The (110) surface of TiAuAg2 (P4/mmm) (4.8 Å film) was studied in SevenNet-0 (machine-learned potential), where its surface energy equals 0.7 J/m2.
The (001) facet of lithium nickel oxide (LiNiO2) (I4_1/amd, #141) (8.3 Å film) was studied in r2SCAN, where its work function equals 4.9 eV.
rock salt PbSe(001) (Fm-3m, #225) (12.2 Å film) was studied in PBE, where its electron affinity equals 3.3 eV. When PbSe (Fm-3m) is measured, the electron affinity is 4.2 eV.
The (11-20) surface of InGaPSb (R3m) (6.4 Å film) was studied in PBEsol, where its electron affinity equals 4.7 eV.
Within PET-OMat-S (machine-learned potential), CoNiAg2Cu4 intermetallic (P4/nmm, #129) is found to have a volume of 13 Å³/atom.
A sheet of NbSTe (R3m) (1 layer) was studied in MS2, where its density of states within about 0.2 eV of the Fermi level equals 1.100 states/eV per atom.
Within SCAN, the (110) facet of yttrium scandium indium nitride (Y2ScInN4) (P4mm, #99) (11.9 Å film) is found to have an electron affinity of 2.3 eV.
Cd2P3Cl (C2/c, #15) was studied in PBEsol, where its highest zone-centre vibration of the computed cell equals 466.8 cm⁻¹.
TiZrP2Cl2 (Pm, #6) was studied in HSE06, where its calculated smallest direct gap equals 2.319 eV.
fluorite-type CoSi2(111) (15.5 Å film) was studied in LDA, where its density of states within about 0.2 eV of the Fermi level equals 0.475 states/eV per atom.
The point defect Ga_Cd (site 3 of 3) in cadmium mercury telluride (Cd3Hg2Te5) (R3m, #160) (16.7% Ga) was studied in r2SCAN, where its calculated gap between filled and empty levels equals 0.000 eV.
Within PBEsol, a 2D sheet of Bi3Sb3Se3Te5S (remark: doubtful) is found to have an ionization energy of 5.1 eV.
The neutral point defect V_Mg (site 2 of 2) in magnesium cadmium zinc oxide (Mg2CdZnO4) (P3m1, #156) (32-atom cell) was studied in PBEsol, where its mean outward shift of the defect site's first shell of neighbours equals 0.206 Å and its largest shift of a host atom equals 0.264 Å.
The (111) surface of L12 Fe3Pt (Pm-3m) (8.6 Å film) was studied in PBE, where its net moment equals 2.2 μB/atom.
epsilon-Cu3Sn (Pmmn) was studied in PBEsol, where its lattice constant a equals 4.259 Å, its lattice constant b equals 5.450 Å and its lattice constant c equals 4.774 Å. Experiment gives it a = 4.32, b = 5.49, c = 4.74 Å (diffraction, on the paper's own axes).
The neutral point defect Al_In (site 1 of 3) in indium aluminum selenide (InAlSe2) (Cm, #8) (36-atom cell, from the pure elements) was studied in PBE+D3 (remark: doubtful: it includes the strain energy of another functional's geometry), where its defect formation energy equals -0.5 eV.